First-principles data

According to PBEsol, Bi$_{2}$Ag$_{3}$K$_{3}$ (space group R$\bar{3}$m) (remark: doubtful) has an average high-frequency dielectric constant of 11.16 and a static refractive index n(0) averaged over directions of 3.341.

According to HSE06, LiNa$_{3}$Cl$_{4}$ (space group Imm2) has a theoretical band gap of 6.2 eV.

At the r²SCAN level, ZrAg$_{3}$KSe$_{4}$ (space group P$\bar{4}$3m) (+1.6% axial strain along [110] at fixed cross-section) (remark: without LO-TO splitting) shows a highest-frequency Γ mode without LO–TO splitting of 280 cm^-1.

At the PBEsol level, LT-zirconium molybdate (uniaxial strain ε = +1% along [010]) shows an ε(0) of 12.

According to rev-vdW-DF2, WNbSSe$_{3}$ (space group P3m1) has an atomic volume of 21 A^3/atom.

At the SCAN level, Ga$_{4}$CN$_{2}$O (space group I$\bar{4}$2m) (at the lattice parameters of Al$_{4}$CN$_{2}$O) shows a theoretical band gap of 2.4 eV.

At the PET-OMat-S (machine-learned potential) level, Mg2ScZn (space group F-43m) shows a formation enthalpy of -0.1 eV atom⁻¹.

According to LDA (VWN), MoNb$_{2}$Sc (space group Immm) has an electronic DOS in a window of about ±0.2 eV centered on the Fermi energy of 1.314 states/eV per atom and a ⟨v$_{F}$⟩ of 3.448 10⁵ m/s.

At the PBEsol level, Ga$_{5}$P$_{4}$Sb (space group R3m) (under 1.5 GPa) (remark: without LO-TO splitting) shows a highest-frequency Γ mode without LO–TO splitting of 375 cm^-1.

According to MACE-MPA-0 (machine-learned potential), Ag$_{5}$Hf (space group P4/mmm) has a polycrystalline shear modulus in the Voigt-Reuss-Hill approximation of 21.71 GPa, a Young's modulus (Voigt–Reuss–Hill average) of 60.13 GPa, a C11 of 110.3 GPa, a C12 of 61.42 GPa, a C13 of 87.40 GPa and a C33 of 100.4 GPa.

According to r²SCAN+D4, Mg2Cd2Se3S (space group P1) (remark: doubtful: it includes the strain energy of another functional's geometry) has a mixing energy relative to MgCdSe$_{2}$ and MgCdS$_{2}$ in the Pc structure of -5.492 meV per atom.

At the SevenNet-l3i5+D3(BJ) (machine-learned potential) level, TiNaRb$_{2}$OF$_{5}$ (space group I4mm) shows a polycrystalline shear modulus in the Voigt-Reuss-Hill approximation of 23.98 GPa, a Young's modulus (Voigt–Reuss–Hill average) of 60.73 GPa, a C11 of 75.71 GPa, a C12 of 27.98 GPa, a C13 of 28.55 GPa and a C33 of 68.94 GPa.

According to PBEsol, Zn$_{2}$ScSbO$_{6}$ (space group R3) (+3.6% axial strain along [0001] at fixed cross-section) has a theoretical band gap of 2.3 eV.

At the PBEsol on HSE06 bands+SOC level, AlGaP$_{2}$ (space group P$\bar{4}$m2) (sheared by +4.5% between the [100] and [001] axes) shows a one-third of the trace of the electron mobility tensor at 300 K of 299.6 cm²/Vs and a μ$_{h}$ (300 K, directional average) of 279.9 cm²/Vs.

At the PBEsol level, Cs2Mg4Se3S (space group Amm2) (remark: without LO-TO splitting) shows a highest-frequency Γ mode without LO–TO splitting of 338 cm^-1.

According to PBEsol, Lu2O2Te (space group P-3m1) has an atomic volume of 17 A^3/atom.

As measured, unstrained HgSe (F-43m) has a highest zone-centre phonon of 133 cm⁻¹ (90 K, Raman scattering). At the r²SCAN level, zinc-blende mercury selenide (+2% biaxial strain parallel to (110), zero out-of-plane strain) (remark: without LO-TO splitting) shows a highest-frequency Γ mode without LO–TO splitting of 105 cm^-1.

According to PBEsol, InRh$_{2}$CaSi (space group I4mm) (under 5 GPa) has a lowest q = 0 optical phonon frequency ν$_{opt}$ (minus sign if imaginary) of 123.7 cm^-1.

According to RS-DDH, Al$_{3}$In$_{2}$As$_{3}$P$_{2}$ (space group R3m) (-0.5% biaxial strain parallel to (0001)) has a theoretical band gap of 2.1 eV.

At the Tersoff (force field) level, Si5C (space group P3m1) shows a lowest q = 0 optical phonon frequency ν$_{opt}$ (minus sign if imaginary) of 128.2 cm^-1.

At the HSE06 level, CdMgGe$_{2}$P$_{3}$As (space group P1) (uniaxial strain ε = +4.5% along [010]) shows a theoretical E$_{g}$ (direct) of 1.720 eV.

According to PBEsol, Zr$_{2}$Sc$_{8}$CdMg (space group I4/mmm) has a lowest q = 0 optical phonon frequency ν$_{opt}$ (minus sign if imaginary) of 70.05 cm^-1.

At the PET-MAD-S 1.6 (machine-learned potential) level, AgBS$_{2}$ (space group C2/m) shows a polycrystalline shear modulus in the Voigt-Reuss-Hill approximation of 19.90 GPa, a Young's modulus (Voigt–Reuss–Hill average) of 52.88 GPa, a ν$_{H}$ of 0.328, a longitudinal wave speed c$_{L}$ in a polycrystal of 4.342 km s⁻¹, a v$_{t}$ (polycrystal) of 2.195 km s⁻¹ and a Debye temperature derived from elastic moduli of 277.6 K.

According to r²SCAN, TiLaSiGe$_{2}$ (space group I$\bar{4}$m2) has a D$_{calc}$ of 5.959 g/cm^3, an average distance from each atom to its closest neighbor of 2.745 angstrom, a lattice parameter along the a axis of 3.913 angstrom, a lattice parameter c of 13.11 angstrom and an average distance from the Si site to its 8 nearest neighbors of 2.706 angstrom.

According to SOGGA, Zn$_{3}$AgIr$_{2}$ (space group Cmmm) (remark: without LO-TO splitting) has a highest-frequency Γ mode without LO–TO splitting of 237 cm^-1.

According to rVV10, InAlCl6 (space group C2) has a bulk modulus K of 20 GPa.

At the GFN1-xTB (tight binding) level, InAlGaBP$_{4}$ (space group Pm) shows a largest normal-mode wavenumber at the simulation cell's Brillouin-zone center of 592.7 cm^-1.

At the optPBE-vdW level, In3Ga2As4Sb (space group R3m) (at 1.5 GPa) shows a lowest q = 0 optical phonon frequency ν$_{opt}$ (minus sign if imaginary) of 25.25 cm^-1.

At the r²SCAN level, trigonal barium disilicide (-0.75% biaxial strain parallel to (0001)) shows an electronic DOS in a window of about ±0.2 eV centered on the Fermi energy of 0.280 states/eV per atom, a ⟨v$_{F}$⟩ of 5.746 10⁵ m/s, an isotropically averaged Drude plasma energy of 3.386 eV, an in-plane Drude plasma frequency of 3.586 eV, an intraband plasma frequency ω$_{p}$ (E ∥ c) of 2.943 eV and a ρ × λ (directional average) of 28.89 10⁻¹⁶ Ω m².

According to WC, Ag$_{3}$Mg$_{2}$Ca (space group P4/mmm) has a theoretical band gap of 0.0 eV.

According to r²SCAN, RhAl7 (space group P4/mmm) has a bulk modulus K of 117 GPa.

According to AM05, AlMgY (space group Imma) has an atomic volume of 22 A^3/atom.